orthorhombic SiS$_2$ (No. 33) was studied in r²SCAN (remark: without LO-TO splitting), where its highest-frequency Γ mode without LO–TO splitting equals 572 cm^-1. Measurements on SiS2 (bulk chain structure of edge-sharing tetrahedra, Ibam) find a highest zone-centre phonon of 630 cm⁻¹ (Raman).